Calculated properties

- cesium thulium zinc sulfide (CsTmZnS₃) (No. 63): r²SCAN+rVV10 volume 26.0 Å³ per atom
- silver rhodium sulfide (AgRhS₂) (No. 160): r2SCAN meta-GGA volume 18.2 Å³ per atom
- GdTm(PO₄)₂ (No. 119): r2SCAN meta-GGA volume 11.9 Å³ per atom
- Ta-Co-Cu compound TaCo₂Cu (No. 123): r2SCAN meta-GGA volume 12.1 Å³ per atom
- C₁₀H₇Fe₂NO₇Se₂ (No. 2): r²SCAN+rVV10 volume 12.7 Å³ per atom
- scandium platinum silicide (Sc₂PtSi₂) (No. 127): r2SCAN meta-GGA volume 16.7 Å³ per atom
- Sc-Mg-Ga compound ScMgGa₄ (No. 71): r2SCAN meta-GGA volume 17.7 Å³ per atom
- PrCuGa3 (I4mm): r2SCAN meta-GGA volume 18.6 Å³ per atom [experiment: volume 18.58 Å³/atom (293 K, diffraction)]
- lithium barium rhenium oxide (LiBa₃Re₂O₉) (No. 164): r2SCAN meta-GGA volume 13.3 Å³ per atom
- La-Cu-Sn compound La₂CuSn (No. 11): r2SCAN meta-GGA volume 29.2 Å³ per atom
- La4Mg3 (I4/mmm): r2SCAN meta-GGA volume 31.9 Å³ per atom
- lithium iron oxide (Li₂₁Fe₄O₁₆) (No. 5): r²SCAN+U volume 9.5 Å³ per atom
- Mg-Mo-Ni compound MgMoNi₆ (No. 123): r2SCAN meta-GGA volume 11.6 Å³ per atom
- cesium molybdenum fluoride (Cs₂MoF₇) (No. 15): r²SCAN+U volume 18.6 Å³ per atom
- yttrium nickel fluoride (Y₂NiF₈) (No. 12): r²SCAN+U volume 13.0 Å³ per atom
- celecoxib form III (C₁₇H₁₄F₃N₃O₂S): r²SCAN+rVV10 volume 9.8 Å³ per atom
- Ra₂SiSe₂S₂ (No. 11): r²SCAN+rVV10 volume 30.1 Å³ per atom
- calcium zinc cobalt fluoride (CaZnCo₂F₈) (No. 65): r²SCAN+U volume 12.6 Å³ per atom
- Zr₂TiNi₃PdAs₄ (No. 6): r2SCAN meta-GGA volume 16.2 Å³ per atom
- yttrium sulfide (Y₈S₇) (No. 225): r2SCAN meta-GGA volume 22.2 Å³ per atom
- AuSeCl₇ (No. 14): r²SCAN+rVV10 volume 26.6 Å³ per atom [experiment: volume 27.64 Å³/atom (diffraction)]
- cesium actinium protactinium sulfide (Cs₂Ac₂PaS₆) (No. 12): r²SCAN+rVV10 volume 35.9 Å³ per atom
- vanadium antimonide (V₃Sb₂) (No. 12): r2SCAN meta-GGA volume 18.7 Å³ per atom
- cesium silver chloride (CsAg₃Cl₄) (No. 65): r²SCAN+rVV10 volume 28.2 Å³ per atom
- cesium rubidium mercury bromide (CsRb₃Hg₄Br₁₂) (No. 155): r²SCAN+rVV10 volume 46.4 Å³ per atom
- ytterbium chromium fluoride (YbCrF₆) (No. 148): r²SCAN+U volume 14.5 Å³ per atom
- terbium nickel neptunium oxide (TbNiNpO₆) (No. 163): r²SCAN+U volume 13.2 Å³ per atom
- CsThBS₄ (No. 11): r²SCAN+rVV10 volume 24.6 Å³ per atom
- cesium gold oxide (Cs₃AuO) (No. 194): r²SCAN+rVV10 volume 35.6 Å³ per atom [experiment: volume 37.49 Å³/atom (diffraction)]
- magnesium manganese silicide (MgMn₆Si₆) (No. 191): r2SCAN meta-GGA volume 13.1 Å³ per atom
- VI₂Br (No. 38): r²SCAN+U+rVV10 volume 33.9 Å³ per atom
- CrCoP (P-62m): r2SCAN meta-GGA volume 11.5 Å³ per atom